Tl4AgInH8 (Cmmm) by DFT-PBE -> length of lattice vector a 7.283 Å, unit cell dimension b 7.945 Å, c-axis length 9.291 Å, ρ 6.476 g/cm³, average nearest-neighbor distance 2.066 Å
trigonal Pt₂CuAl₆ (P3̄m1, no. 164) by DFT-r2SCAN -> length of lattice vector a 4.110 Å, c-axis length 10.27 Å, ρ 6.807 g/cm³, average nearest-neighbor distance 2.521 Å, shortest Al–neighbor distance in the first coordination shell 2.501 Å, maximum first-shell bond length around aluminum 2.993 Å
h-tungstic oxide (P6/mmm, no. 191) by DFT-r2SCAN (remark: doubtful) -> length of lattice vector a 7.404 Å, shortest interatomic distance involving W 1.904 Å; vs experimental value: a = 7.298, c = 3.899 Å (diffraction)
RuIrCu6Al8 (Cmmm), -0.5% uniaxial strain along [100] by DFT-PBE -> length of lattice vector a 5.981 Å, unit cell dimension b 23.12 Å, c-axis length 3.112 Å, ρ 6.872 g/cm³, average nearest-neighbor distance 2.579 Å, shortest Cu–neighbor distance in the first coordination shell 2.572 Å
orthorhombic HfZr₂O₆ (Immm, no. 71) by DFT-PBE -> length of lattice vector a 3.613 Å, unit cell dimension b 5.110 Å, c-axis length 10.84 Å, ρ 7.583 g/cm³, average nearest-neighbor distance 2.209 Å
orthorhombic Zr₃Ag₃Hg₂ (Pmm2, no. 25) by DFT-PBEsol -> length of lattice vector a 4.956 Å, unit cell dimension b 5.871 Å, c-axis length 5.351 Å, ρ 10.65 g/cm³, average nearest-neighbor distance 2.901 Å, shortest Ag–neighbor distance in the first coordination shell 2.850 Å
CoPd2NiGe4 (Pm), at 12 GPa by DFT (LDA) -> length of lattice vector a 5.424 Å, unit cell dimension b 3.311 Å, c-axis length 5.867 Å, ρ 9.786 g/cm³, average nearest-neighbor distance 2.330 Å, shortest Co–neighbor distance in the first coordination shell 2.314 Å
B1 vanadium monocarbide by DFT-PBEsol -> length of lattice vector a 4.129 Å, ρ 5.940 g/cm³, average nearest-neighbor distance 2.065 Å, shortest C–neighbor distance in the first coordination shell 2.065 Å, maximum first-shell bond length around carbon 2.065 Å; vs experimental value: a = 4.182 Å (293 K), density 5.77 g/cm³ (face-centred cubic)
Hg5S3Se2 (R3m), +1% biaxial strain in the (0001) plane by DFT-PBEsol -> length of lattice vector a 4.272 Å, c-axis length 51.44 Å, ρ 7.703 g/cm³, average nearest-neighbor distance 2.587 Å, shortest Se–neighbor distance in the first coordination shell 2.639 Å, maximum first-shell bond length around selenium 2.669 Å
rhombohedral ordered Hf₀.₄Ti₀.₆N (R3̄m, no. 166) by DFT-PBE -> length of lattice vector a 3.099 Å, c-axis length 37.74 Å, ρ 9.059 g/cm³, average nearest-neighbor distance 2.178 Å, shortest Ti–neighbor distance in the first coordination shell 2.151 Å, maximum first-shell bond length around titanium 2.171 Å
tetragonal Ti₃SnS₈ (P4̄m2, no. 115) by DFT-PBE -> length of lattice vector a 4.250 Å, c-axis length 12.94 Å, ρ 3.685 g/cm³, average nearest-neighbor distance 2.432 Å, shortest S–neighbor distance in the first coordination shell 2.379 Å, maximum first-shell bond length around sulfur 2.534 Å
orthorhombic YSc₂Ga₂N₅ (Imm2, no. 44), +0.8% [001] uniaxial strain by DFT-r2SCAN -> length of lattice vector a 3.159 Å, unit cell dimension b 4.567 Å, c-axis length 15.89 Å, ρ 5.625 g/cm³, average nearest-neighbor distance 2.180 Å, shortest Y–neighbor distance in the first coordination shell 2.284 Å